DFT results

Within PET-MAD-S 1.6 (machine-learned potential), wurtzite ZnSe (remark: without LO-TO splitting) is found to have a highest Γ-point phonon frequency of 208 1/cm. Experimentally, ZnSe (zinc blende, F-43m) has a highest zone-centre phonon of 205 cm⁻¹ (powder, 300 K, Raman scattering).
Within WC, Ba2Sb (space group I4/mmm) (+5.4% shear strain between [110] and [001]) is found to have a density of states N(E) averaged over approximately E_F ± 0.2 eV of 0.600 states/eV per atom.
In7P6As (space group Imm2) (-1.5% uniaxial strain along [001]) was studied in DFT (PBE), where its E(ε) − E(0) equals 1.069 meV/atom and its uniaxial tensile stress (negative in compression) equals -0.809 GPa.
monoclinic ordered Sn₀.₅Ge₁.₅SiN₄ (space group Pm, monoclinic) was studied in r2SCAN meta-GGA, where its unit cell dimension a equals 7.935 angstrom, its b-axis lattice constant equals 3.076 angstrom, its lattice constant c equals 8.065 angstrom, its volumetric mass density equals 4.878 g/cm^3, its mean nearest-neighbour distance equals 1.795 angstrom and its β (conventional cell) equals 119.2 deg.
tetragonal ordered InP₀.₅As₀.₅ (space group P4̄m2, tetragonal) (+2% equibiaxial strain in (100)) was studied in GFN1-xTB (tight binding) (remark: without LO-TO splitting), where its highest Γ-point phonon frequency equals 317 1/cm.
Within DFT (PBE), InAlPSb (space group Pmm2) (remark: without LO-TO splitting) is found to have a highest Γ-point phonon frequency of 350 1/cm.
Within DFT (PBEsol), orthorhombic NbMo (space group Cmmm, orthorhombic) is found to have a S-wave velocity of the polycrystalline material of 2.964 km/s and an elastic Debye temperature θ_D of 390.8 K. Experiment gives Nb0.5Mo0.5 (alloy, bcc, Im-3m) a Debye temperature of 380 K (calorimetric).
Within DFT (PBE), orthorhombic BaAgFeAs₂ (space group F222, orthorhombic) is found to have a total magnetic moment per atom of 0.00 μB/atom.
Within rev-vdW-DF2, AlBN2 (space group Pmm2) (at 4.5 GPa) is found to have an electron effective mass m* of 0.44 m_e.
monoclinic Li₄YSbO₆ (space group C2, monoclinic) was studied in DFT (PBEsol), where its V/N equals 10.2 A^3/atom.
Within SevenNet-0 (machine-learned potential), a 2D form of NbSe₂ is found to have an average in-plane Young's modulus of the sheet of 53.57 N/m.
Within DFT (PBEsol), tetragonal Bi₂TiAlO₆ (space group P4/mmm, tetragonal) is found to have a bulk modulus of 196 GPa.
monoclinic AuCu₃Sn₄ (space group P2/m, monoclinic) was studied in DFT (PBEsol), where its unit cell dimension a equals 5.136 angstrom, its b-axis lattice constant equals 4.195 angstrom, its lattice constant c equals 7.201 angstrom, its volumetric mass density equals 9.230 g/cm^3, its mean nearest-neighbour distance equals 2.616 angstrom and its β (conventional cell) equals 90.24 deg.
HfTa2C3 (space group Immm) was studied in r2SCAN meta-GGA, where its V/N equals 11.5 A^3/atom.
cubic RePdAgIn (space group F4̄3m, cubic) (same cell size and shape as MnPdAgIn) was studied in r2SCAN meta-GGA, where its total magnetic moment per atom equals 0.65 μB/atom.
Within DFT (PBEsol), orthorhombic Li₃Ag₂F₅ (space group Immm, orthorhombic) (+1.6% equibiaxial strain in (001)) is found to have a direction-averaged hole mass m_h (harmonic mean) of 2.361 m_e, an E(ε) − E(0) of 1.692 meV/atom and an average in-plane stress (tensile positive) of 1.567 GPa.
rhombohedral BiSbS₃ (space group R3m, rhombohedral) (uniaxial strain ∥ [11̄00]: -1.5%) was studied in LAK, where its theoretical lowest direct bandgap equals 0.881 eV.
Within r2SCAN meta-GGA, NbSnSi4Ge6 (space group C222) (remark: doubtful: it includes the strain energy of another functional's geometry) is found to have a formation enthalpy of 0.23 eV atom⁻¹.
trigonal TaWS₂Se₂ (space group P3m1, trigonal) (-3% equibiaxial strain in (0001)) was studied in PBE+D3(BJ), where its density of states N(E) averaged over approximately E_F ± 0.2 eV equals 0.456 states/eV per atom, its E(ε) − E(0) equals 29.25 meV/atom and its average in-plane stress (tensile positive) equals -8.295 GPa.
1T-SnSe2 (space group P-3m1) was studied in HSE06 hybrid DFT, where its theoretical E_gap equals 0.87 eV. Measurements on it find a band gap of 1.0 eV.
GaS (space group R-3m) (-1.2% biaxial strain in the (0001) plane) was studied in PBE+D3(BJ) (remark: without LO-TO splitting), where its highest Γ-point phonon frequency equals 376 1/cm. As measured, GaS (3R rhombohedral R-3m) has a highest zone-centre phonon of 362 cm⁻¹ (film, Raman).
Within DFT (PBE), GeSi2O6 (space group C2) (-0.8% uniaxial strain along [001]) is found to have a V/N of 13.6 A^3/atom.
PbSnHfZrO6 (space group F-43m) was studied in DFT (PBEsol), where its V/N equals 14.0 A^3/atom.
Sn3C2Ge (space group P3m1) was studied in PET-OMAD-S (machine-learned potential), where its single-crystal elastic constant C11 equals 125.0 GPa, its single-crystal elastic constant C12 equals 53.98 GPa, its single-crystal elastic constant C13 equals 32.32 GPa, its single-crystal elastic constant C33 equals 108.5 GPa and its single-crystal elastic constant C44 equals -14.57 GPa.